Experiment gives LiNbO3 (R-3) a highest zone-centre phonon of 738 cm⁻¹ (powder, Raman scattering). ilmenite-type lithium niobate (space group R-3) was studied in r2SCANh (remark: without LO-TO splitting), where its highest phonon wavenumber at q = 0 (without LO–TO splitting) equals 805 cm⁻¹. the erbium gallium telluride Er2GaTe (space group C2/m) was studied in r²SCAN, where its ΔHf equals -0.93 eV per atom. NaH2AsO4·H2O (space group P212121) was studied in r²SCAN, where its K0 equals 32 GPa. Within phonons at Γ and the response to a field (r2SCAN+rVV10), Zn2TeSe (space group P-4m2) (temperature: 300, bands: hse06, carriers: electrons, doping: 19) is found to have a static relative permittivity supplied to AMSET of 10.0 and an effective polar optical phonon energy of 28 meV. Within r2SCAN+rVV10, chalcopyrite zinc germanium arsenide (space group I-42d) is found to have a K0 of 73 GPa. K2NaCl3 (space group P-3m1) was studied in a photodiode's simulation (drift-diffusion, with HSE06's gap and AMSET on r2SCAN's bands), where its quantum efficiency at a wavelength of 213 nm equals 0.00 %. Within r2SCAN+rVV10, Ti3Te2 (space group I4/mmm) is found to have a width of the photon-energy interval showing hyperbolic behaviour of 0.00 eV, a CIELAB chroma of 6, a CIE 1976 lightness (L*) of 72, an a* (redness/greenness) of 6, a b* color value (+ yellow, − blue) of 1 and a minimum plasma energy over polarizations of 0.93 eV. CdAlSbTe (space group R3m) was studied in DD-r2SCANH with spin-orbit coupling, where its calculated bandgap equals 1.78 eV. Co2P3O10 (space group P-1) was studied in r2SCAN+U, where its ΔHf equals -2.07 eV per atom. Sr2ScSbO6 (space group P21/c) was studied in r²SCAN, where its shear modulus equals 88 GPa and its tensile modulus equals 224 GPa. Experimentally, CsSnS3 (P-1) has a band gap of 2.44 eV (triclinic). Within HSE06, the cesium tin sulfide CsSnS3 (space group P-1) is found to have a calculated bandgap of 2.72 eV. Within perturbation theory (r2SCAN), rock-salt indium nitride (space group Fm-3m) is found to have a high-frequency dielectric constant used as input to AMSET of 8.9. the Mn-Co-Al compound MnCoAl5 (space group P4/mmm) was studied in r2SCAN, with independent particles, where its film extinction coefficient at 193 nm equals 2.57 and its refractive index n of the film at 193 nm equals 1.00. 2H-barium nickelate was studied in r2SCAN+U, where its K0 equals 99 GPa. HfSiO4 (hafnium silicate) (space group I41/amd) (wavelength: 150, thickness: 2000, diameter: 80, bias: 5, gap: HSE06, bands: semilocal) was studied in a photodiode's simulation (drift-diffusion, with HSE06's gap and AMSET on r2SCAN's bands), where its bandwidth (BW) as a photodiode equals 0.97 GHz, its quantum efficiency at a wavelength of 150 nm equals 100 %, its bandwidth × quantum efficiency equals 0.97 GHz and its saturation photocurrent per unit area equals 117.7 A/cm². Li2MgGeO4 (lithium magnesium germanate) (space group Pmn21) was studied in r²SCAN, where its crystal density equals 3.37 g cm⁻³, its energy relative to competing phases equals -7 meV per atom and its E_coh equals 4.85 eV per atom.